With PBE, we obtain for chromium nitride (P-6m2, No. 187) a bulk modulus of 357 GPa. Experimentally, CrN (Pnma) has a bulk modulus of 243 GPa (zero-pressure modulus from compression).

With r2SCAN, we obtain for Zn2Ni3ScO8 (R-3m) a formation energy of -1.72 eV/atom.

Calculations on Ba1 Fe2 O6 (P-31m, No. 162) with r2SCAN+U yield a calculated least direct gap of 1.67 eV.

With HSE06, we obtain for tetragonal PbTiO3 (P4mm) a volume of 13.6 Å³/atom. Measurements on it find a volume of 12.63 Å³/atom (diffraction).